Simulation summary

melilite-type ZnCa2Si2O7 by DD-r²SCANH with spin-orbit coupling -> theoretical energy band gap 7.87 eV
silver magnesium gallium telluride AgMgGaTe3 [P-4] by HSEsol -> theoretical energy band gap 1.46 eV
K2Rb2OCl2 [I4/mmm] by HSE06 -> theoretical energy band gap 2.13 eV
barium triselenide [P-421m] by r²SCAN+rVV10 -> theoretical energy band gap 1.31 eV; vs expt.: band gap = 1.6 eV (powder, optical absorption edge)
V2Li2Si5O13 [P-1] by HSE06 -> theoretical energy band gap 3.53 eV
NiAsSe3 [C2/m] by HSE06 -> theoretical energy band gap 1.30 eV
ordered Mg0.75Cd0.25Ga2SnN4 [I-4m2] by r²SCANh -> theoretical energy band gap 1.95 eV
Mg3Cu2Si2 [Pbcm] by r²SCAN -> theoretical energy band gap 0.00 eV
GeAsSe [P2221] by HSE06 -> theoretical energy band gap 2.08 eV
indium niobium oxide InNbO3 [C2/m] by G0W0 with spin-orbit coupling -> theoretical energy band gap 3.30 eV
nickel arsenide Ni8As [I4/mmm] by r²SCAN -> theoretical energy band gap 0.00 eV
Pd5Pt4 intermetallic [I4/mmm] by r²SCAN -> theoretical energy band gap 0.00 eV
ScNbNi2Sn2 intermetallic [I-42d] by HSE06 -> theoretical energy band gap 0.76 eV
SrMo2O11Se2 [P-1] by HSE06 -> theoretical energy band gap 4.07 eV
Zn16Si16Sb31N [C2] by HSEsol -> theoretical energy band gap 0.55 eV
gallium vanadium nitride Ga35VN36 [P3m1] by r²SCAN -> theoretical energy band gap 0.68 eV
Ge4Te3S [P2/c] by HSE06 -> theoretical energy band gap 0.67 eV
orthorhombic lead bromide by r²SCAN+rVV10 -> theoretical energy band gap 3.53 eV; vs expt.: optical gap = 3.93 eV (8 K, two-photon excitation spectroscopy)
magnesium cadmium telluride Mg2CdTe3 [Cc] by HSE06 -> theoretical energy band gap 2.65 eV
tantalum ruthenium antimonide TaRuSb [F-43m] by HSE06 -> theoretical energy band gap 1.30 eV
Cu2CdSiSe3S [Cm] by r²SCANh -> theoretical energy band gap 1.60 eV
K2SrSe2O8 [R-3m] by HSE06 -> theoretical energy band gap 6.09 eV
palladium scandium tungsten nitride PdSc16W15N48 [P1] by HSE06 -> theoretical energy band gap 1.56 eV
cesium dysprosium mercury telluride CsDyHgTe3 [Cmcm] by HSE06+D3 (remark: 4f levels left out) -> theoretical energy band gap 1.69 eV